formula & space group & case & functional & remark & result & measured \\
\hline
trigonal ordered Mg0.5Cd0.5Se & P3m1 & - & DFT (PBEsol) & without LO-TO splitting & highest optical phonon frequency at Γ 310 cm-1 & - \\
MgMnS2 & P-4m2 & - & r2SCAN+rVV10 & - & electron effective mass 1.37 m0 & - \\
tetragonal FeLa2O6Sc & P4/mmm & - & r2SCAN meta-GGA & doubtful & largest local magnetic moment (spin contribution) 3.280 μB & - \\
orthorhombic Au2Li & Cmmm & - & DFT (PBEsol) & - & density 13.08 g/cm^3; mean nearest-neighbour distance 2.695 angstrom; cell parameter along the b axis 7.807 angstrom; unit cell dimension c 2.727 angstrom; average Li-site bond length (14 nearest neighbors) 2.968 angstrom & - \\
rock-salt CaSe & Fm-3m & - & revPBE & - & electron effective mass 0.42 m0 & - \\
tetragonal BaFe2HfO6 & P4/mmm & on the lattice of BaAl2HfO6 & DFT (PBEsol) & - & magnetization M 0.40 μB/atom & - \\
orthorhombic ordered Ge0.5Si0.5O2 & Cmmm & - & MACE-MPA-0 (machine-learned potential) & - & Hill shear modulus 166.9 GPa; Hill Young's modulus E_H 408.4 GPa & - \\
tetragonal LaMg7 & P4/mmm & +2% biaxial strain in the (001) plane, other dimensions held & PBE+SOC & - & calculated energy gap 0.00 eV & - \\
orthorhombic CdMg3SeTe3 & Pmm2 & - & HSE06 hybrid DFT & - & calculated minimum direct band gap 2.584 eV & - \\
cubic AgInSn & F-43m & - & SCAN & - & mean atomic volume 25.7 Å³/atom & - \\
ZrGeSiN4 & Cm & - & PET-OMAD-S (machine-learned potential) & - & mean atomic volume 10.9 Å³/atom & - \\
ZrIr4Ga & F-43m & - & SevenNet-l3i5 (machine-learned potential) & - & mean atomic volume 16.9 Å³/atom & - \\
alpha-BiFeO3 & - & - & DFT (PBE) & not the ground state & electronic density of states near the Fermi level (within about 0.2 eV) 0.603 states/eV per atom; spin polarization around the Fermi energy -56.80 %; largest local magnetic moment (spin contribution) 3.357 μB & ordered moment 3.9 μB (for Fe, give or take 0.2, including the spin that spreads onto neighbouring oxygen, at 5 K, by inelastic neutron scattering, on a single crystal) \\
tetragonal LuOs2Si2 & I4/mmm & on the lattice of LaOs2Si2 & DFT (PBE) & - & mean nearest-neighbour distance 2.602 angstrom; average Lu-site bond length (18 nearest neighbors) 3.326 angstrom & - \\
Li2Ba2Cd3Sn3 & Cm & -2.25% biaxial strain in the (100) plane, other dimensions held & DFT (PBEsol) & - & electronic density of states near the Fermi level (within about 0.2 eV) 0.462 states/eV per atom & - \\
hexagonal NiTe & P6_3/mmc & - & DFT (PBEsol) & - & electronic density of states near the Fermi level (within about 0.2 eV) 0.585 states/eV per atom & - \\
Al2BN3 & - & sheet, +1% biaxial strain in its plane & DFT (PBE) & - & ionization energy 5.32 eV & - \\
orthorhombic C4NbV3 & Cmmm & on the lattice of Ta3NbC4 & DFT-LDA & - & electronic density of states near the Fermi level (within about 0.2 eV) 0.646 states/eV per atom & - \\
InAlN2 & P3m1 & -0.75% uniaxial strain along [0001] & DFT (PBEsol) & - & lowest Γ-point phonon frequency excluding acoustic modes (imaginary reported as negative) 143.3 cm-1 & - \\
spinel CdGa2O4 & Fd-3m & -1% biaxial strain in the (001) plane & HSE06@PBE & - & calculated energy gap 3.29 eV & unstrained CdGa2O4 (Fd-3m): band gap 3.5 eV (powder, diffuse reflectance) \\
ScPb2NbO6 & Amm2 & +2% biaxial strain in the (100) plane & DFT (PBE) & - & maximum first-shell bond length around lead 2.454 angstrom; strain perpendicular to the (100) plane -1.323 % & - \\
hexagonal MoS4V & P-6m2 & - & PBE+D3(BJ) & - & electronic density of states near the Fermi level (within about 0.2 eV) 0.295 states/eV per atom; spin polarization around the Fermi energy -38.45 %; largest local magnetic moment (spin contribution) 0.693 μB & - \\
rhombohedral Cs2FH & R-3m & +1.2% uniaxial strain along [0001] & DFT (PBE) & - & calculated energy gap 3.15 eV & - \\
trigonal In4SSe2Te & P3m1 & - & r2SCAN+rVV10 & without LO-TO splitting & highest optical phonon frequency at Γ 254 cm-1 & - \\
InGaSe2 & P3m1 & -1.5% uniaxial strain along [11-20] & PET-MAD-S 1.6+D3(BJ) (machine-learned potential) & - & elastic strain energy 1.519 meV per atom; uniaxial stress (+ tensile, − compressive) -1.195 GPa & - \\
orthorhombic O6Sn2TiZr & Pmm2 & +1.5% uniaxial strain along [010] & r2SCAN meta-GGA & - & a-axis length 3.957 angstrom; cell parameter along the b axis 7.965 angstrom; unit cell dimension c 4.385 angstrom; density 5.678 g/cm^3; mean nearest-neighbour distance 2.001 angstrom; shortest O–neighbor distance in the first coordination shell 1.725 angstrom & - \\
rhombohedral As3Ga5PSb & R3m & - & SevenNet-l3i5 (machine-learned potential) & - & second-order elastic constant C44 26.43 GPa; Hill-averaged Poisson ratio 0.293; empirical-model Hv 4.369 GPa; longitudinal wave speed c_L in a polycrystal 4.452 km/s; aggregate shear-wave velocity V_S 2.409 km/s; θ_D from elastic constants 276.8 K & - \\
CoBrCl & - & sheet, +1.5% biaxial strain in its plane & DFT (PBEsol) & - & vacuum work function 5.92 eV & - \\
TiSe2 & - & sheet & DFT-LDA & without LO-TO splitting & highest optical phonon frequency at Γ 312 cm-1 & - \\
orthorhombic AsGaInP & Pmm2 & - & WC & without LO-TO splitting & highest optical phonon frequency at Γ 321 cm-1 & - \\
orthorhombic CoPtSi2 & Pmc2_1 & +1.2% uniaxial strain along [100] & r2SCAN meta-GGA & - & electronic density of states near the Fermi level (within about 0.2 eV) 0.181 states/eV per atom & - \\
tetragonal InTeTh & P4/nmm & - & DFT (PBEsol) & without LO-TO splitting & highest optical phonon frequency at Γ 153 cm-1 & - \\